Simulation summary

According to PBEsol, Ba2AgCu (P4/mmm) has a V/N of 30.0 A^3/atom.

At the PBEsol level, Au3 Mg2 Sb1 (No. 164) (fixed Mg2Ir3Sb cell) shows an average DOS within approximately ±0.2 eV of the Fermi level of 0.282 states/eV per atom, a Drude plasma energy ħω_p averaged over directions of 6.163 eV, an ab-plane unscreened plasma frequency of 5.987 eV, a bare c-axis plasma frequency ωp,c of 6.501 eV, a product of resistivity and electron mean free path, averaged over directions of 12.01 10⁻¹⁶ Ω m² and a bulk resistivity × MFP, basal plane of 12.36 10⁻¹⁶ Ω m².

Measurements on unstrained CdSiP2 (chalcopyrite, I-42d) find a band gap of 2.2 eV (0 K). At the N12 level, cadmium silicon diphosphide (No. 122) (uniaxial [100] strain of +0.5%) shows a calculated Eg of 1.51 eV.

According to r2SCAN, zinc gallium telluride (No. 111) (fixed ZnAl2Te4 cell) (remark: without LO-TO splitting) has a highest phonon wavenumber at q = 0 (without LO–TO splitting) of 227 cm⁻¹.

At the r2SCAN level, Cu1 Mo7 (No. 123) shows a volumetric mass density of 10.01 g/cm³, an average nearest-neighbour interatomic distance of 2.703 Å, a length of lattice vector a of 6.206 Å, a c lattice constant of 3.168 Å and an average Cu-site bond length (14 nearest neighbors) of 2.889 Å.

According to r2SCAN+SOC, titanium(III) nitride (No. 187) has an average DOS within approximately ±0.2 eV of the Fermi level of 0.464 states/eV per atom, a largest local spin magnetic moment μ_spin of 0.600 μB, a largest absolute orbital contribution to an atom's magnetic moment of 0.009 μB and an E − E_rocksalt of 340.7 meV/atom.

Experimentally, Cd1 O4 Zn3 (alloy, P63mc) has a band gap of 2.46 eV (film, near-band-edge luminescence). According to r2SCANh, Cd1 O4 Zn3 (No. 115) (uniaxial [001] strain of -1%) has a calculated Eg of 1.51 eV.

At the rev-vdW-DF2 level, Mg2 Sn2 Sr1 (No. 139) (uniaxial [110] strain of -1.2%) shows an average DOS within approximately ±0.2 eV of the Fermi level of 0.395 states/eV per atom, a ΔE vs. the undeformed cell of 0.584 meV/atom and a uniaxial stress (tension positive) of -0.546 GPa.

According to HSE06, Ba2IrPdO6 (Fm-3m) (remark: not the ground state) has a largest local spin magnetic moment μ_spin of 1.497 μB.

According to rVV10, Ag1 Cl3 Zn1 (No. 36) has a volumetric mass density of 3.802 g/cm³, an average nearest-neighbour interatomic distance of 2.368 Å, a length of lattice vector a of 3.798 Å, a lattice parameter b of 20.21 Å, a c lattice constant of 6.364 Å and an average Ag-site bond length (5 nearest neighbors) of 2.722 Å.

According to r2SCAN, S2 Sc3 (No. 166) (uniaxial [0001] strain of +2.4%) has an average lateral strain of -0.667 %.

At the PBEsol level, Ba1 Ga2 In2 (No. 139) (remark: without LO-TO splitting) shows a highest phonon wavenumber at q = 0 (without LO–TO splitting) of 214 cm⁻¹.